Relaxed structures from a DFT study of interstitial Pt in GeO2 (P42/mnm)

They can include metastable forms and reference structures, such as a clean host or a free molecule. Learned potentials proposed many of the starting structures, and made any amorphous part.

A periodic cell (Ge32O64Pt, charge +4), relaxed in r2SCAN with forces of up to 0.20 eV/Å left:
97
Lattice="0 8.8233 -5.7402 8.8233 0 -5.7402 -8.8233 0 -5.7402" pbc="T T T"
O 0.906 8.017 -15.921
O -1.278 7.456 -14.387
O 1.291 5.79 -14.335
Ge 4.41 8.794 -14.32
O -3.484 7.976 -12.964
O 0.846 3.666 -12.928
O -0.884 5.273 -12.92
Ge -2.152 6.604 -12.921
Ge 2.206 6.631 -12.906
O 0.89 8.005 -12.926
O 5.28 7.957 -12.92
O 1.176 1.632 -11.481
O -1.327 3.038 -11.481
O 3.078 3.101 -11.48
Ge -4.358 4.373 -11.48
Ge -0.044 4.462 -11.481
Ge 4.423 4.452 -11.481
O -3.073 5.795 -11.481
O 1.321 5.799 -11.481
O 5.726 5.769 -11.48
O -5.577 7.202 -11.481
O -1.35 7.514 -11.481
O 3.084 7.463 -11.481
Ge 4.408 8.806 -11.481
O 5.301 3.575 -10.063
Ge 2.206 6.631 -10.055
O -0.916 0.857 -9.996
Ge -2.249 2.229 -10.041
Ge 2.167 2.449 -9.996
O -3.516 3.561 -10.043
O 0.846 3.666 -10.033
O -5.247 5.168 -10.032
O -0.884 5.273 -10.041
O 3.535 5.26 -10.026
Ge -6.57 6.384 -9.997
Ge -2.152 6.604 -10.04
Ge 6.582 6.574 -10.024
O -3.484 7.975 -9.997
O 0.89 8.004 -10.036
O 5.28 7.957 -10.041
O 1.371 1.374 -8.666
O -5.77 7.457 -8.666
Ge 0.015 0.037 -8.58
O -3.122 1.377 -8.575
O 5.703 1.377 -8.646
O -5.69 3.041 -8.625
O 3.132 3.042 -8.596
O -1.332 3.061 -8.632
O 7.491 3.061 -8.589
Ge -4.358 4.397 -8.59
Ge -0.041 4.433 -8.59
Ge 4.466 4.397 -8.631
Ge 8.782 4.434 -8.631
O -3.068 5.771 -8.632
O 1.292 5.79 -8.626
O 5.755 5.771 -8.59
O -1.278 7.457 -8.575
O 3.052 7.457 -8.555
Ge 4.409 8.794 -8.641
O 3.534 0.828 -7.186
O -0.856 0.875 -7.18
Ge 2.218 2.201 -7.167
Ge 6.575 2.229 -7.18
Ge -2.158 2.257 -7.197
Ge -6.657 2.449 -7.225
O -3.522 3.575 -7.158
O 0.889 3.571 -7.195
O 5.307 3.56 -7.178
O 3.578 5.167 -7.19
O -5.289 5.259 -7.196
O -0.877 5.256 -7.159
Ge 2.254 6.383 -7.223
Ge -2.242 6.574 -7.197
O -5.305 0.813 -7.04
O 0.904 8.017 -7.041
Pt -6.612 0.006 -5.737
Ge -3.987 0.007 -5.74
Ge 0.016 0.025 -5.741
Ge 8.41 0.004 -5.741
O 5.773 1.318 -5.74
O -2.987 1.435 -5.741
O 1.341 1.369 -5.74
O 3.103 3.033 -5.741
O -1.302 3.063 -5.741
Ge 0.001 4.378 -5.74
O 1.344 5.729 -5.74
O -1.412 7.398 -5.741
O -5.303 0.815 -4.44
O 3.534 0.828 -4.295
O -0.856 0.875 -4.302
Ge 2.218 2.201 -4.314
Ge -2.158 2.258 -4.285
O 0.889 3.571 -4.285
O -0.877 5.257 -4.322
Ge 0.014 0.038 -2.902
O 1.371 1.373 -2.815
O -0.916 0.857 -1.485

A periodic cell (Ge32O64Pt, charge +2), relaxed in r2SCAN with forces of up to 0.24 eV/Å left:
97
Lattice="0 8.8233 -5.7402 8.8233 0 -5.7402 -8.8233 0 -5.7402" pbc="T T T"
O 0.896 7.918 -15.81
O -1.325 7.493 -14.371
O 1.332 5.777 -14.326
O 0.854 3.687 -12.942
O -0.875 5.312 -12.912
Ge -2.182 6.643 -12.915
Ge 2.232 6.649 -12.91
O -3.549 8.012 -12.905
O 0.878 7.994 -12.936
O 5.26 7.958 -12.908
Ge 8.545 8.73 -11.579
O 1.177 1.767 -11.483
O -1.328 3.076 -11.479
O 3.108 3.142 -11.484
Ge -0.015 4.471 -11.477
Ge 4.443 4.454 -11.476
O -3.073 5.784 -11.489
O 1.354 5.795 -11.491
O -5.655 7.268 -11.457
O 7.373 7.427 -11.482
O -1.365 7.528 -11.489
O 3.08 7.495 -11.476
O -0.855 0.828 -10.075
Ge -2.212 2.205 -10.053
O -3.525 3.543 -10.053
Ge -2.197 6.611 -10.06
Ge 2.216 6.63 -10.058
O 0.866 7.971 -10.075
Ge 2.246 2.395 -10.004
O 5.299 3.58 -10.033
O 0.871 3.651 -10.036
O -5.24 5.197 -10.028
O -0.867 5.301 -10.046
O 3.582 5.305 -10.036
Ge -6.565 6.435 -9.993
Ge 6.574 6.602 -10.021
O -3.537 7.957 -10.017
O 5.256 7.965 -10.025
O 1.395 1.37 -8.659
O 1.376 5.706 -8.66
Ge -0.002 8.809 -8.663
Ge 0.024 0.035 -8.615
Ge 4.442 0.03 -8.576
O -3.09 1.363 -8.582
O -5.71 3.063 -8.625
O -1.323 3.058 -8.644
O 3.084 3.125 -8.566
O 7.501 3.106 -8.592
Ge -4.359 4.39 -8.597
Ge -0.01 4.43 -8.611
Ge 4.438 4.435 -8.605
Ge 8.788 4.467 -8.625
O -3.07 5.742 -8.635
O 5.753 5.788 -8.582
O -5.751 7.488 -8.642
O -1.415 7.504 -8.641
O 3.03 7.497 -8.569
Ge 4.391 8.816 -8.607
O 0.637 7.722 -7.306
O -0.828 0.893 -7.201
O 3.565 0.878 -7.162
Ge 2.214 2.218 -7.166
Ge 6.625 2.244 -7.17
Ge -2.146 2.254 -7.197
Ge -6.656 2.437 -7.213
O -3.517 3.562 -7.165
O 0.857 3.555 -7.185
O 5.29 3.56 -7.174
O -5.258 5.278 -7.192
O -0.866 5.275 -7.186
O 3.565 5.251 -7.17
Ge 2.166 6.492 -7.22
Ge -2.242 6.588 -7.218
O -5.363 0.86 -7.026
Ge 0.013 0.021 -5.76
Ge 4.415 0.009 -5.729
Pt -6.743 0.061 -5.669
Ge -4.124 0.095 -5.678
O 5.79 1.329 -5.742
O -2.945 1.412 -5.748
O 1.353 1.359 -5.743
O -1.317 3.096 -5.737
O 3.074 3.062 -5.731
Ge -0.001 4.404 -5.744
Ge 4.439 4.389 -5.746
O 1.346 5.722 -5.729
O -3.071 5.761 -5.745
O -0.825 0.896 -4.32
O 3.549 0.863 -4.284
O -5.04 1.038 -4.255
Ge 2.197 2.206 -4.305
Ge -2.156 2.261 -4.276
O 0.87 3.577 -4.287
O -0.868 5.297 -4.319
O -2.996 1.357 -2.852
O 1.369 1.361 -2.827
O -0.856 0.879 -1.486

A periodic cell (Ge32O64Pt), relaxed in r2SCAN with forces of up to 0.36 eV/Å left:
97
Lattice="0 8.8233 -5.7402 8.8233 0 -5.7402 -8.8233 0 -5.7402" pbc="T T T"
O 0.617 7.898 -15.775
Ge 0.005 4.442 -14.355
O 1.355 5.765 -14.341
O -1.393 7.488 -14.342
O 3.069 7.494 -14.343
O -3.47 8.034 -12.96
O 0.846 3.563 -12.912
O -0.837 5.304 -12.917
Ge -2.2 6.613 -12.916
Ge 2.21 6.64 -12.913
O 0.838 7.967 -12.92
O 5.242 7.973 -12.921
O -1.354 3.109 -11.48
O 3.036 3.113 -11.481
Ge 0.001 4.437 -11.48
Ge 4.398 4.431 -11.481
O -3.023 5.718 -11.481
O 5.739 5.746 -11.481
O 1.356 5.77 -11.48
O -5.213 6.832 -11.494
O -1.366 7.503 -11.48
O 3.055 7.5 -11.481
O 7.33 7.492 -11.48
Pt -6.297 8.418 -11.488
Ge 8.604 8.793 -11.479
Ge -2.216 2.245 -10.055
O 5.271 3.551 -10.056
O -0.886 0.927 -10.046
Ge 2.221 2.274 -10.013
O -3.553 3.543 -10.048
O 0.846 3.562 -10.05
O -5.303 5.137 -9.988
O -0.837 5.303 -10.044
O 3.555 5.28 -10.045
Ge -6.562 6.534 -10.032
Ge -2.199 6.612 -10.045
Ge 2.211 6.64 -10.049
Ge 6.573 6.609 -10.026
O -3.474 8.029 -10
O 0.84 7.968 -10.04
O 5.242 7.973 -10.039
Ge -4.413 0.05 -8.625
Ge -0.037 0.015 -8.611
Ge 4.41 0.051 -8.594
O 1.352 1.334 -8.627
O -3.021 1.375 -8.624
O -5.799 3.11 -8.633
O -1.344 3.121 -8.625
O 3.024 3.107 -8.59
O 7.481 3.121 -8.597
Ge -4.403 4.384 -8.595
Ge 0.004 4.44 -8.607
Ge 4.423 4.379 -8.629
O -3.081 5.749 -8.626
O 5.74 5.749 -8.594
O 1.355 5.763 -8.621
O -1.392 7.489 -8.618
O 3.071 7.489 -8.618
O -5.142 1.08 -7.28
O -0.846 0.891 -7.176
O 3.552 0.887 -7.16
Ge 2.19 2.211 -7.173
Ge 6.608 2.244 -7.166
Ge -6.604 2.277 -7.208
Ge -2.16 2.262 -7.205
O 5.272 3.541 -7.173
O -3.555 3.552 -7.166
O 0.837 3.552 -7.181
O 3.519 5.125 -7.236
O -5.269 5.282 -7.176
O -0.866 5.301 -7.178
Ge 2.268 6.52 -7.192
Ge -2.249 6.61 -7.194
O 0.619 7.899 -7.181
Ge 0.005 0.005 -5.74
Ge 4.409 0.018 -5.74
Ge -4.104 0.079 -5.737
O -7.46 1.345 -5.74
O 1.337 1.349 -5.74
O -2.954 1.423 -5.74
O 5.764 1.353 -5.74
O -1.336 3.112 -5.741
O 3.046 3.056 -5.74
Ge -0.008 4.433 -5.741
Ge 4.398 4.399 -5.74
O 1.352 5.713 -5.741
O -0.844 0.891 -4.304
O 3.551 0.885 -4.319
Ge 2.19 2.211 -4.308
Ge -2.158 2.262 -4.277
O 0.836 3.552 -4.3
O -0.867 5.301 -4.304
O -5.138 1.081 -4.2
Ge -0.036 0.014 -2.867
O 1.351 1.335 -2.854
O -3.018 1.374 -2.858
O -0.886 0.926 -1.433

A periodic cell (Ge32O64Pt, charge +3, atomic moments summing to 1 μB), relaxed in r2SCAN with forces of up to 0.20 eV/Å left:
97
Lattice="0 8.8233 -5.7402 8.8233 0 -5.7402 -8.8233 0 -5.7402" pbc="T T T"
O 0.878 7.976 -15.884
O -1.308 7.483 -14.378
O 1.311 5.788 -14.332
O 0.847 3.672 -12.932
O -0.875 5.301 -12.916
Ge -2.168 6.629 -12.916
Ge 2.217 6.645 -12.91
O -3.514 7.996 -12.933
O 0.881 8.001 -12.929
O 5.262 7.963 -12.919
O 1.196 1.674 -11.482
O -1.33 3.067 -11.479
O 3.085 3.131 -11.483
Ge -4.373 4.388 -11.482
Ge -0.03 4.473 -11.48
Ge 4.429 4.458 -11.479
O -3.07 5.793 -11.483
O 1.34 5.8 -11.485
O 5.739 5.766 -11.482
O -5.598 7.202 -11.478
O 7.378 7.425 -11.481
O -1.358 7.527 -11.483
O 3.079 7.488 -11.481
Ge 8.469 8.793 -11.507
O 5.295 3.576 -10.051
Ge 2.212 6.64 -10.057
O -0.883 0.862 -10.029
Ge -2.232 2.23 -10.046
Ge 2.2 2.431 -9.998
O -3.526 3.556 -10.047
O 0.852 3.657 -10.035
O -5.246 5.189 -10.029
O -0.873 5.295 -10.045
O 3.557 5.288 -10.03
Ge -6.574 6.417 -10.001
Ge -2.173 6.616 -10.048
Ge 6.575 6.592 -10.021
O -3.509 7.977 -10.008
O 0.876 7.993 -10.049
O 5.262 7.963 -10.032
O 1.384 1.373 -8.663
O -5.772 7.485 -8.66
Ge 0.02 0.037 -8.597
Ge 4.417 0.013 -8.583
O -3.092 1.374 -8.584
O 5.761 1.376 -8.62
O -5.708 3.068 -8.629
O -1.332 3.076 -8.636
O 3.104 3.091 -8.58
O 7.492 3.092 -8.588
Ge -4.362 4.402 -8.594
Ge -0.03 4.44 -8.6
Ge 4.455 4.416 -8.622
Ge 8.786 4.454 -8.627
O -3.068 5.763 -8.634
O 1.324 5.763 -8.642
O 5.756 5.779 -8.585
O -1.338 7.481 -8.601
O 3.041 7.483 -8.56
Ge 4.404 8.818 -8.624
O -0.837 0.892 -7.188
O 3.55 0.863 -7.173
Ge 2.212 2.215 -7.165
Ge 6.597 2.242 -7.173
Ge -2.151 2.262 -7.198
Ge -6.651 2.443 -7.221
O -3.526 3.571 -7.162
O 0.868 3.567 -7.192
O 5.296 3.562 -7.175
O 3.573 5.205 -7.187
O -5.272 5.28 -7.195
O -0.869 5.28 -7.17
Ge 2.222 6.43 -7.222
Ge -2.248 6.588 -7.205
O 0.78 7.908 -7.155
O -5.285 0.873 -7.068
Pt -6.625 0.018 -5.741
Ge 0.014 0.029 -5.746
Ge 4.411 0.003 -5.735
Ge -4.052 0.063 -5.715
O 5.783 1.328 -5.739
O -2.956 1.429 -5.741
O 1.347 1.367 -5.741
O -1.313 3.089 -5.739
O 3.083 3.058 -5.737
Ge -0.003 4.397 -5.742
O 1.344 5.724 -5.739
O -5.183 0.937 -4.334
O -0.838 0.892 -4.303
O 3.544 0.856 -4.292
Ge 2.207 2.21 -4.311
Ge -2.151 2.266 -4.278
O 0.873 3.575 -4.287
O -0.871 5.285 -4.319
Ge 0.009 0.017 -2.9
O 1.374 1.371 -2.82
O -0.887 0.88 -1.474

A periodic cell (Ge32O64Pt, charge +2), relaxed in r2SCAN with forces of up to 0.47 eV/Å left:
97
Lattice="0 8.8233 -5.7402 8.8233 0 -5.7402 -8.8233 0 -5.7402" pbc="T T T"
O 0.863 7.939 -15.784
O -1.308 7.472 -14.407
O 1.309 5.707 -14.308
Ge 4.409 8.808 -14.254
O -3.478 7.881 -13.092
Ge -2.086 6.593 -12.996
O 0.763 3.526 -12.909
O -0.874 5.248 -12.907
Ge 2.204 6.625 -12.91
O 0.837 7.949 -12.919
O 5.251 7.922 -12.881
O -1.378 3.095 -11.481
O 2.966 3.191 -11.482
Ge -0.015 4.422 -11.481
Ge 4.408 4.445 -11.481
O 1.341 5.735 -11.482
O -3.208 5.968 -11.48
O -5.903 7.313 -11.482
O -1.362 7.466 -11.481
O 3.039 7.482 -11.482
O 7.463 7.47 -11.481
Ge -4.192 7.699 -11.481
O -0.77 0.898 -10.084
Ge -2.201 2.195 -10.063
O 0.763 3.525 -10.053
O -3.568 3.564 -10.065
O -0.874 5.248 -10.055
O -5.26 5.308 -10.055
Ge 2.203 6.623 -10.054
Ge 6.612 6.596 -10.063
O 5.252 7.923 -10.081
O 5.207 3.499 -10.041
O 3.574 5.305 -10.039
Ge -6.729 6.513 -10.006
Ge -2.085 6.594 -9.966
O 0.838 7.948 -10.043
Ge 2.124 2.336 -9.935
O -3.478 7.881 -9.87
O 3.572 1.126 -9.608
O -2.998 1.292 -8.654
O -5.881 3.225 -8.686
O 1.308 5.705 -8.655
Ge 4.409 8.807 -8.709
Ge 0.006 0.012 -8.614
O 1.299 1.377 -8.575
O -1.384 3.075 -8.622
O 7.441 3.075 -8.6
Ge -4.413 4.424 -8.616
Ge -0.047 4.383 -8.582
Ge 4.41 4.424 -8.606
O -3.018 5.71 -8.595
O 5.805 5.709 -8.626
O -5.795 7.469 -8.632
O -1.308 7.472 -8.554
O 3.03 7.465 -8.594
O 2.937 3.229 -8.534
O -5.269 1.108 -7.614
Ge -6.701 2.333 -7.285
O -0.873 0.844 -7.177
Ge -2.205 2.199 -7.201
Ge 2.176 2.202 -7.153
Ge 6.624 2.195 -7.158
O -3.616 3.499 -7.18
O 0.792 3.515 -7.165
O 5.253 3.562 -7.158
O -5.25 5.306 -7.184
O -0.876 5.264 -7.172
O 3.565 5.309 -7.167
Ge 2.095 6.513 -7.218
Ge -2.211 6.597 -7.158
O 0.864 7.941 -7.178
O 3.547 0.877 -7.122
Ge -0.003 0.003 -5.74
Ge 4.398 0.001 -5.741
Pt -4.938 1.061 -5.741
O -7.168 1.229 -5.737
O -3 1.301 -5.741
O 1.326 1.337 -5.74
O 5.784 1.32 -5.74
O -1.398 3.062 -5.74
O 3.004 3.085 -5.74
Ge -0.057 4.367 -5.741
Ge 4.343 4.357 -5.741
O -3.049 5.721 -5.741
O 1.278 5.683 -5.742
Ge 0.004 8.759 -5.74
O 3.545 0.875 -4.361
O -0.873 0.844 -4.305
Ge -2.206 2.198 -4.28
Ge 2.176 2.202 -4.328
O 0.794 3.518 -4.316
O -0.876 5.264 -4.309
Ge 0.006 0.012 -2.867
O 1.293 1.381 -2.907
Ge -0.046 4.383 -2.899
O -2.992 1.287 -2.825
O -0.769 0.898 -1.396

A periodic cell (Ge32O64Pt, charge +1, atomic moments summing to 0.9 μB), relaxed in r2SCAN with forces of up to 0.50 eV/Å left:
97
Lattice="0 8.8233 -5.7402 8.8233 0 -5.7402 -8.8233 0 -5.7402" pbc="T T T"
O 0.854 7.958 -15.787
O -1.338 7.475 -14.352
Ge -0.015 8.817 -14.369
Ge -0.077 4.495 -14.311
O 0.833 7.91 -12.961
O 0.834 3.57 -12.919
O -0.889 5.303 -12.88
Ge -2.22 6.644 -12.946
Ge 2.203 6.605 -12.919
O -3.537 7.98 -12.906
O 5.287 7.98 -12.928
Ge -4.337 4.524 -11.567
Ge -0.04 8.716 -11.554
O 1.321 1.349 -11.453
O -1.329 3.044 -11.483
Ge -0.001 4.407 -11.472
Ge 4.416 4.427 -11.468
O -3.056 5.824 -11.489
O 1.328 5.762 -11.477
O 5.753 5.787 -11.475
O -5.758 7.457 -11.475
O -1.373 7.489 -11.468
O 3.047 7.454 -11.496
Ge 4.419 8.77 -11.493
Ge 8.809 8.817 -11.466
O 3.075 3.071 -11.426
O -0.885 0.84 -10.048
Ge -2.184 2.2 -10.048
Ge 2.206 2.214 -10.049
O -3.466 3.648 -10.047
O 0.85 3.557 -10.047
O 5.29 3.59 -10.047
O -5.249 5.266 -10.047
O -0.883 5.271 -10.047
O 3.556 5.283 -10.048
Ge -6.625 6.617 -10.047
Ge -2.209 6.623 -10.048
Ge 2.21 6.612 -10.047
Ge 6.607 6.637 -10.047
O -3.549 7.974 -10.048
O 0.851 7.981 -10.046
O 5.324 7.954 -10.048
O 3.075 3.072 -8.671
O 1.322 1.348 -8.644
O -3.115 1.387 -8.62
O -1.328 3.045 -8.611
Ge 0 4.406 -8.621
Ge 4.415 4.428 -8.627
O -7.473 5.735 -8.615
O -3.055 5.824 -8.605
O 1.328 5.761 -8.616
O 5.751 5.787 -8.62
O -5.758 7.457 -8.619
O -1.373 7.489 -8.628
O 3.049 7.453 -8.598
Ge 4.419 8.772 -8.604
Ge -4.336 4.525 -8.527
Ge -0.041 8.716 -8.541
O -5.586 3.154 -8.177
Ge 2.203 2.203 -7.267
O -5.295 0.815 -7.163
O -0.92 0.809 -7.203
O 3.53 0.814 -7.194
Ge -2.212 2.207 -7.181
Ge 6.611 2.207 -7.174
O 0.834 3.567 -7.173
O 5.398 3.657 -7.228
O -0.889 5.303 -7.213
O 3.603 5.355 -7.222
Ge 2.203 6.605 -7.175
Ge -6.621 2.204 -7.091
O -3.427 3.655 -7.128
O -5.218 5.357 -7.131
Ge -2.219 6.645 -7.15
O 0.835 7.912 -7.135
O 3.242 3.148 -6.18
O 1.241 1.266 -5.939
Ge -0.078 4.496 -5.781
Ge -4.426 0 -5.735
O -3.05 1.349 -5.725
O 5.706 1.387 -5.735
O -1.329 3.058 -5.746
O 1.35 5.736 -5.739
O -1.336 7.473 -5.743
O 3.506 0.596 -4.308
O -5.283 0.848 -4.308
O -0.663 0.992 -4.308
Ge 1.199 1.967 -4.307
Ge -2.237 2.26 -4.308
Pt 3.332 2.655 -4.307
O 0.678 3.655 -4.306
O -0.905 5.322 -4.306
Ge -4.425 -0.001 -2.88
O -3.049 1.348 -2.891
O -1.326 3.055 -2.868
O 1.239 1.269 -2.677
O -0.923 0.806 -1.41

A periodic cell (Ge32O64Pt, charge +1, atomic moments summing to 0.9 μB), relaxed in r2SCAN with forces of up to 0.36 eV/Å left:
97
Lattice="0 8.8233 -5.7402 8.8233 0 -5.7402 -8.8233 0 -5.7402" pbc="T T T"
O 0.857 8.085 -15.828
O 1.037 6.302 -14.42
O -1.361 7.47 -14.353
O 3.089 7.508 -14.346
O -0.898 5.207 -12.919
Ge -2.221 6.595 -12.92
Ge 2.169 6.772 -12.884
O -3.558 7.925 -12.92
O 5.273 7.944 -12.905
O 0.849 8.062 -12.881
O 0.759 3.316 -12.779
O -1.402 3.05 -11.472
Ge -0.019 4.378 -11.466
O -3.071 5.739 -11.472
O 1.339 5.761 -11.491
O -5.753 7.472 -11.508
O -1.342 7.459 -11.504
O 3.056 7.484 -11.452
O 7.476 7.478 -11.465
Ge -4.394 8.783 -11.472
Ge 4.406 8.807 -11.477
O -0.851 5.264 -10.055
Ge -2.175 6.625 -10.067
Ge -6.65 6.774 -10.084
O -0.893 0.867 -10.044
Ge -2.218 2.185 -10.036
Ge 2.211 2.198 -10.034
O -3.568 3.529 -10.045
O 0.851 3.534 -10.037
O 5.245 3.518 -10.042
O -5.243 5.297 -9.999
O 3.548 5.256 -10.046
Ge 2.186 6.591 -10.033
Ge 6.597 6.619 -10.045
O -3.546 7.935 -10.041
O 0.837 7.944 -10.047
O 5.253 7.937 -10.045
Ge 8.512 4.293 -8.692
Ge -0.025 0.023 -8.614
O -3.087 1.323 -8.612
O 1.342 1.348 -8.608
O -5.747 2.942 -8.564
O 7.352 2.977 -8.611
O -1.376 3.068 -8.616
O 3.062 3.051 -8.604
Ge -4.205 4.45 -8.597
Ge -0.009 4.392 -8.617
Ge 4.392 4.396 -8.605
O 1.333 5.736 -8.608
O 5.765 5.72 -8.614
O -2.964 5.76 -8.62
O -1.346 7.475 -8.607
O 3.047 7.452 -8.607
Ge -4.4 8.818 -8.604
Ge -0.016 8.788 -8.608
Ge 4.409 8.78 -8.612
Pt -6.913 4.604 -8.35
O -5.26 0.793 -7.166
O -0.884 0.86 -7.177
O 3.556 0.851 -7.167
Ge -2.213 2.172 -7.188
Ge 2.203 2.19 -7.175
O -3.543 3.504 -7.171
O 0.85 3.526 -7.197
O 5.234 3.527 -7.161
O -0.846 5.264 -7.178
O 3.539 5.259 -7.169
O -5.061 5.355 -7.166
Ge -2.184 6.624 -7.154
Ge 2.179 6.59 -7.179
O 0.841 7.948 -7.165
Ge -6.616 2.035 -7.116
Ge 6.548 2.157 -7.142
Ge 8.78 0.017 -5.752
O -3.086 1.297 -5.761
O 1.368 1.278 -5.767
O -5.764 3.045 -5.757
O -1.415 3.045 -5.76
Ge -0.007 4.362 -5.777
Ge -0.03 0.012 -5.726
O -7.464 1.281 -5.696
O 5.729 1.317 -5.716
O 3.033 3.057 -5.712
Ge -4.396 4.393 -5.729
Ge 4.382 4.403 -5.733
O -3.039 5.741 -5.731
O 1.349 5.746 -5.708
O 0.689 3.312 -4.435
O -0.918 5.229 -4.365
O -5.264 0.84 -4.309
O -0.884 0.843 -4.301
O 3.547 0.831 -4.295
Ge -2.268 2.144 -4.341
Ge 2.164 2.107 -4.332
O -3.09 1.31 -2.868
O 1.339 1.282 -2.86
O -0.883 0.856 -1.44

A periodic cell (Ge32O64Pt, charge +1, atomic moments summing to 0.9 μB), relaxed in r2SCAN with forces of up to 0.37 eV/Å left:
97
Lattice="0 8.8233 -5.7402 8.8233 0 -5.7402 -8.8233 0 -5.7402" pbc="T T T"
O 0.815 7.926 -15.829
O -1.356 7.488 -14.356
O 1.329 5.753 -14.322
O 0.836 3.611 -12.922
O -0.866 5.302 -12.909
Ge -2.203 6.633 -12.908
Ge 2.221 6.636 -12.91
O -3.528 8.02 -12.907
O 0.86 7.966 -12.919
O 5.242 7.959 -12.91
Pt -6.343 8.63 -11.727
O 1.328 1.468 -11.519
O -1.337 3.08 -11.476
O 3.062 3.125 -11.487
Ge -0.012 4.448 -11.476
Ge 4.415 4.437 -11.48
O 5.745 5.748 -11.48
O -3.063 5.756 -11.476
O 1.354 5.774 -11.48
O -1.366 7.508 -11.475
O 3.064 7.492 -11.479
O 7.358 7.464 -11.468
Ge 8.598 8.768 -11.49
O -5.475 6.926 -11.42
Ge -2.205 2.218 -10.052
O 0.852 3.574 -10.052
Ge 2.213 6.634 -10.052
O -0.854 0.873 -10.044
Ge 2.238 2.3 -10.014
O -3.531 3.535 -10.046
O 5.283 3.558 -10.045
O -5.278 5.145 -10.001
O -0.855 5.292 -10.043
O 3.564 5.285 -10.04
Ge -6.597 6.45 -10.005
Ge -2.2 6.609 -10.044
Ge 6.572 6.598 -10.02
O -3.514 7.995 -9.988
O 0.85 7.969 -10.041
O 5.247 7.959 -10.032
O -5.783 3.123 -8.652
Ge -4.406 0.023 -8.621
Ge 0.018 0.001 -8.615
Ge 4.407 0.041 -8.572
O 1.369 1.345 -8.636
O -3.022 1.351 -8.617
O -1.331 3.086 -8.632
O 3.029 3.13 -8.578
O 7.486 3.104 -8.587
Ge -4.377 4.384 -8.597
Ge -0.007 4.419 -8.611
Ge 4.431 4.39 -8.62
Ge 8.795 4.441 -8.616
O -3.077 5.748 -8.625
O 1.343 5.739 -8.636
O 5.742 5.766 -8.582
O -5.776 7.483 -8.641
O -1.39 7.489 -8.618
O 3.055 7.469 -8.591
O -5.177 1.088 -7.304
O -0.832 0.877 -7.187
O 3.551 0.878 -7.15
Ge -2.15 2.244 -7.206
Ge 2.196 2.213 -7.171
Ge 6.614 2.23 -7.16
Ge -6.63 2.37 -7.231
O -3.541 3.545 -7.168
O 0.84 3.55 -7.18
O 5.283 3.541 -7.17
O 3.551 5.166 -7.207
O -5.262 5.279 -7.184
O -0.875 5.282 -7.184
Ge 2.224 6.455 -7.203
Ge -2.244 6.6 -7.196
O 0.635 7.863 -7.185
Ge 0.008 0.006 -5.743
Ge 4.407 0.011 -5.73
Ge -4.12 0.118 -5.659
O 1.34 1.349 -5.743
O 5.777 1.333 -5.732
O -2.948 1.423 -5.736
O -1.336 3.093 -5.739
O 3.057 3.057 -5.739
Ge -0.026 4.407 -5.743
Ge 4.424 4.382 -5.736
O 1.308 5.714 -5.74
O -0.843 0.886 -4.307
O 3.55 0.87 -4.308
Ge 2.19 2.205 -4.314
Ge -2.158 2.257 -4.266
O 0.839 3.56 -4.298
O -0.879 5.29 -4.305
O -5.104 1.101 -4.168
Ge -0.028 0.011 -2.879
O 1.344 1.358 -2.851
O -3.004 1.353 -2.847
O -0.876 0.897 -1.434
